DFT results

Zn2Cd4SeTe5 (space group Pmm2) | DFT (LDA) | calculated band gap 0.54 eV
monoclinic AlRh (space group C2/m, #12) | PET-MAD-S 1.6 (machine-learned potential) | volume 13.7 Å³ per atom
tetragonal InBi (indium bismuthide) (space group P4/nmm, #129) | DFT-PBE | volume 31.1 Å³ per atom [experimental value: volume 29.88 Å³/atom (diffraction)]
orthorhombic Zr<sub>11</sub>VO<sub>24</sub> (space group Pmm2, #25), +2% (001) biaxial strain | DFT-PBE | net magnetic moment 0.03 μB per atom
MgTiHg6 (space group P-6m2) | BLYP | density of states within about 0.2 eV of the Fermi level 0.686 states/eV per atom
trigonal Ga<sub>3</sub>PAs<sub>2</sub> (space group P3m1, #156), +0.5% (0001) biaxial strain | DFT-PBE (remark: without LO-TO splitting) | highest zone-center phonon frequency 341 cm⁻¹
simple cubic antimony, at 0.5 GPa | DFT-PBE | lattice constant a 3.102 Å | density 6.772 g/cm³ | mean distance to the nearest neighbour 3.102 Å | shortest distance from Sb to its first shell of neighbours 3.102 Å | longest distance from Sb to its first shell of neighbours 3.102 Å | change in volume -0.920 % [experimental value: Sb (Pm-3m) at ambient pressure: a = 3.16 Å (diffraction); Sb (trigonal, R-3m) at ambient pressure: density 6.62 g/cm³ (293 K)]
tetragonal In<sub>4</sub>P<sub>2</sub>AsSb (space group P-4m2, #115), at 6 GPa | DFT-PBEsol | lattice constant a 4.189 Å | lattice constant c 11.81 Å | density 5.755 g/cm³ | mean distance to the nearest neighbour 2.534 Å | shortest distance from Sb to its first shell of neighbours 2.692 Å | longest distance from Sb to its first shell of neighbours 2.692 Å